DFT results

| compound | symmetry | case | theory | remark | cell volume per atom [Å3/atom] | experimental value |
|---|---|---|---|---|---|---|
| HgCdSeTe | Pm | - | PBEsol | - | 31 | - |
| Au₄In₇Bi | Amm2 | +2.4% (100) biaxial strain | PET-OMat-S (machine-learned potential) | - | 26 | - |
| Zr₃TiO₈ | I4̄2m | +2% (110) biaxial strain | PBEsol | - | 11 | - |
| Fe₂PtNi | P4/mmm | - | SevenNet-l3i5 (machine-learned potential) | - | 13 | - |
| LiMgPt4 | P-6 | +3.6% biaxial strain in the (0001) plane | PBEsol | - | 15 | - |
| RuCuAl₂ | Cmme | -2.4% strain applied along the [100] axis | PBEsol | - | 13 | - |
| spinel magnesium indium oxide | Fd3̄m | - | vdW-DF-cx | - | 13 | - |
| SnHfO₂S | P4/mmm | - | PBE | - | 18 | - |
| cubic potassium hexafluorosilicate | Fm3̄m | +3% strain applied along the [111] axis | LDA | - | 13 | unstrained K2SiF6 (Fm-3m): volume 14.95 Å³/atom (298 K, diffraction) |
| HfTi₆N₇ | C2/m | - | r2SCAN | - | 10 | - |
| CeRhIn₅ | P4/mmm | -3.6% (001) biaxial strain | PBE | - | 23 | - |
| 1T-tin diselenide | - | - | LDA | - | 25 | volume 25.73 Å³/atom (diffraction) |
| MnFe₂Si | R3̄m | -1% (112̄0) biaxial strain | PBE | doubtful | 11 | unstrained MnFe2Si (Fm-3m): volume 10.92 Å³/atom (diffraction) |
| rock salt scandium monoselenide | - | +1.6% strain applied along the [111] axis | r2SCAN | - | 21 | unstrained ScSe (Fm-3m): volume 20.09 Å³/atom (diffraction) |
| TaNbC2 | P-6m2 | +3% uniaxial strain along [11-20] | PET-OMat-S (machine-learned potential) | - | 13 | - |
| L10 PdHg | - | - | PBE | - | 18 | volume 16.95 Å³/atom (diffraction) |